Calculated properties

r2SCAN run on beta-CoSn₃ finished: cell volume per atom = 21.0 Å³/atom
r²SCAN+U run on Bi₄MnFe₃O₁₂ (P1) finished: cell volume per atom = 12.6 Å³/atom
r2SCAN run on Zr₂TiN₂ (R-3m) finished: cell volume per atom = 13.4 Å³/atom
r2SCAN run on Rb2NaScF6 (Fm-3m) finished: cell volume per atom = 15.7 Å³/atom
r²SCAN+rVV10 run on Mg2BiN (R-3m) finished: cell volume per atom = 17.4 Å³/atom
r²SCAN+U run on Na₃Fe(BO₃)₂ (P2₁/c) finished: cell volume per atom = 10.7 Å³/atom
r2SCAN run on delafossite copper scandium oxide (R-3m) finished: cell volume per atom = 12.7 Å³/atom [experiment: volume 12.75 Å³/atom (diffraction)]
r2SCAN run on HfCuSi₂ (P4/nmm) finished: cell volume per atom = 15.1 Å³/atom
HSE06 run on Ag2ZrTeO6 (R-3) finished: cell volume per atom = 12.3 Å³/atom
r2SCAN run on ThCo₂H₆ (P6/mmm) finished: cell volume per atom = 8.0 Å³/atom
r²SCAN+rVV10 run on NiNb₃S₆ (P6₃22) finished: cell volume per atom = 17.2 Å³/atom [experiment: volume 17.12 Å³/atom (diffraction)]
rev-vdW-DF2 run on B₄COCl₆ (Pnma) finished: cell volume per atom = 21.7 Å³/atom [experiment: B4COCl6 (R3m): volume 22.69 Å³/atom (292 K, diffraction)]
HSE06 run on K₂AgAs (Cmcm) finished: cell volume per atom = 30.5 Å³/atom [experiment: K2AgAs (C2221): volume 29.86 Å³/atom (diffraction)]
r2SCAN run on Mg₃MnTe₄ (I-42m) finished: cell volume per atom = 33.3 Å³/atom
r²SCAN+rVV10 run on Mg₂ZnTe₃ (Cc) finished: cell volume per atom = 31.6 Å³/atom
r²SCAN+U run on MnPdO₄ (Cmmm) finished: cell volume per atom = 9.9 Å³/atom
HSE06 run on scheelite-type strontium tungstate finished: cell volume per atom = 14.8 Å³/atom
r2SCAN run on Li₂Cu₂ZrSe₄ (I-42m) finished: cell volume per atom = 22.8 Å³/atom
r2SCAN run on V2GeN (P63/mmc) finished: cell volume per atom = 11.9 Å³/atom
r²SCAN+rVV10 run on K₂NaAs (P6₃/mmc) finished: cell volume per atom = 31.6 Å³/atom
r2SCAN run on YMnPb₂ (Pbam) finished: cell volume per atom = 24.9 Å³/atom
r2SCAN run on Na3PtO4 (P2/c) finished: cell volume per atom = 11.6 Å³/atom
r2SCAN run on Zr₅Ru₁₉P₁₂ (P-62m), ISPIN = 1 finished: cell volume per atom = 14.2 Å³/atom
r2SCAN run on CaIrSi₂ (Cmcm) finished: cell volume per atom = 18.2 Å³/atom